Simulation summary

## CaAl4 (I4/mmm)
r²SCAN results
mean atomic volume: 21 A^3/atom

## YbFe4Ge2 (P4_2/mnm)
SevenNet-l3i5 (machine-learned potential) results
mean atomic volume: 14 A^3/atom
measured: volume = 14.47 Å³/atom (diffraction)

## La2Cu4GeP3 (P-4m2)
GGA-PBEsol results
mean atomic volume: 16 A^3/atom

## Zr6RuInSi (P-6)
HSE results
mean atomic volume: 21 A^3/atom